Compound  Symmetry  Theory  Remark  Result  expt.
CaGaAlS4  Cmcm  HSE06 hybrid DFT  doubtful  direction-averaged hole mass mh (harmonic mean) 1.346 m0  -
BaTe3  Cmcm  mTASK  -  direction-averaged hole mass mh (harmonic mean) 0.532 m0  -
bismuth chromite  R-3c  HSE06 hybrid DFT  not the ground state  direction-averaged hole mass mh (harmonic mean) 1.502 m0; highest spin moment of any atom 2.429 Bohr magnetons  BiCrO3 (monoclinic distorted perovskite, C2/c): ordered moment = 2.55 μB (powder, for Cr, neutron diffraction)
Ga3BP4  P-4m2  rSCAN  -  direction-averaged hole mass mh (harmonic mean) 0.242 m0  -
Ba2MgS2I2  I4/mmm  r2SCAN meta-GGA  -  direction-averaged hole mass mh (harmonic mean) 0.878 m0  -
Pb2ZnO2BrCl  Cm  r2SCAN meta-GGA  -  direction-averaged hole mass mh (harmonic mean) 0.939 m0  -
Li2Mg2AlGaO6  C2  DFT (PBEsol)  doubtful  direction-averaged hole mass mh (harmonic mean) 1.215 m0  -
Li2GaAlO4  I-4  TM  doubtful  direction-averaged hole mass mh (harmonic mean) 3.194 m0  -